DFT (r2SCAN) run on MgYGe [I4/mmm] finished: density of electronic states g(E) within roughly 0.2 eV on either side of the Fermi level = 0.319 states/eV per atom
SevenNet-l3i5 (machine-learned potential) run on BaPtTe [P6_3/mmc] finished: volume per atom = 30.1 Å³/atom
HISS run on Na3TaS4 [I-42m], (100) surface, 9.2 Å film finished: calculated band gap Eg = 3.01 eV
hybrid DFT (HSE06) run on Zr2In(001) [C2/m], 6.9-Å-thick slab finished: work function φ = 3.62 eV
DFT (r2SCAN) run on Mg2GeO4 [Fd-3m], Br on the O site (Br_O), 1 in every 32 substituted finished: net spin magnetic moment per cell = 1 Bohr magnetons, maximum local spin moment = 0.141 Bohr magnetons
MACE-MPA-0 (machine-learned potential) run on L12 TiPd3 finished: volume per atom = 15.1 Å³/atom; vs expt.: volume = 13.94 Å³/atom (diffraction)
DFT (r2SCAN) run on SrCuCrS3 [P2_1/m] finished: maximum local spin moment = 2.905 Bohr magnetons
optB88-vdW run on HgMoIr2 [P4/mmm] finished: density of electronic states g(E) within roughly 0.4 eV on either side of the Fermi level = 0.617 states/eV per atom